Computed values

Within r2SCAN, tetragonal CLi2N2 in I4/mmm, tetragonal is found to have a volume of 11.6 Å3/atom. In experiments on CLi2N2 (I4/mmm), the volume is 11.78 Å³/atom (diffraction).

Zr3PdC in Cmcm was studied in HSE06, where its volume equals 17.6 Å3/atom.

monoclinic Br4HoRb in C2/c, monoclinic was studied in r²SCAN+rVV10, where its volume equals 43.9 Å3/atom.

Within r2SCAN, orthorhombic PTiV in Pnma, orthorhombic is found to have a volume of 13.4 Å3/atom.

Within r2SCAN, orthorhombic O7Sb3Sr in Pnma, orthorhombic is found to have a volume of 16.0 Å3/atom.

orthorhombic In5Rh6Ta in Cmmm, orthorhombic was studied in LDA, where its volume equals 15.7 Å3/atom.

Within r2SCAN, Sc2SiTe in I41/amd is found to have a volume of 23.2 Å3/atom.

Rb3Au3P2 in R-3m was studied in r²SCAN+rVV10, where its volume equals 28.3 Å3/atom.

tetragonal Au2Si2Y in I4/mmm, tetragonal was studied in r2SCAN, where its volume equals 18.4 Å3/atom.

Within r2SCAN, Sn2Sb2Se5 in P-3m1 is found to have a volume of 27.9 Å3/atom.

Within r²SCAN+rVV10, monoclinic Br7Nb3Se5 in P2_1/m, monoclinic is found to have a volume of 27.2 Å3/atom.

gamma′-Co4N was studied in r2SCAN, where its volume equals 10.2 Å3/atom.

chalcopyrite As2BeGe was studied in r2SCAN, where its volume equals 19.8 Å3/atom.

Within r2SCAN, orthorhombic Li4O5Ti2 in Cmmm, orthorhombic is found to have a volume of 9.2 Å3/atom.

Tb3P2Se in P-3m1 was studied in r2SCAN, where its volume equals 23.5 Å3/atom.

Within r2SCAN, Ho5S4 in R-3m is found to have a volume of 22.1 Å3/atom.

MgCoF6 in R-3 was studied in HSE06, where its volume equals 13.2 Å3/atom.

Within r²SCAN+rVV10, cubic Rh2Sr in Fd-3m, cubic is found to have a volume of 18.7 Å3/atom.

orthorhombic Ba2Sb2Zn in Ibam, orthorhombic was studied in HSE06, where its volume equals 36.1 Å3/atom. Experiment gives it a volume of 35.37 Å³/atom (200 K, diffraction).

Within r2SCAN, cubic Se7TeZn8 in F-43m, cubic is found to have a volume of 23.4 Å3/atom.

orthorhombic CaO6Pt3 in Cmmm, orthorhombic was studied in r2SCAN, where its volume equals 11.9 Å3/atom.

orthorhombic AlS6Y3 in Pnnm, orthorhombic was studied in r2SCAN, where its volume equals 20.1 Å3/atom.

monoclinic Ag2GeHgSeTe3 in Cm, monoclinic was studied in r²SCAN+rVV10, where its volume equals 29.9 Å3/atom.

Within r²SCAN+rVV10, Ga5Sb3S3 in Pmm2 is found to have a volume of 26.4 Å3/atom.

Within r2SCAN, Sc3CoGe3 in C2/m is found to have a volume of 17.6 Å3/atom.

cubic NiSc in Pm-3m, cubic was studied in r2SCAN, where its volume equals 15.6 Å3/atom. As measured, it has a volume of 15.94 Å³/atom (diffraction).

Within r2SCAN, monoclinic CaGe4O9 in C2, monoclinic is found to have a volume of 12.2 Å3/atom.

Within r2SCAN, Pt3S2 in R32 is found to have a volume of 17.1 Å3/atom.

Within r2SCAN, monoclinic C3Hf8N2 in C2/m, monoclinic is found to have a volume of 14.8 Å3/atom.

Within PBEsol, orthorhombic La2Te in Pnma, orthorhombic is found to have a volume of 32.4 Å3/atom.

cubic BiInTi6 in Pm-3, cubic was studied in r2SCAN, where its volume equals 18.7 Å3/atom.

Mn4Co3 in R-3 was studied in r2SCAN, where its volume equals 11.9 Å3/atom.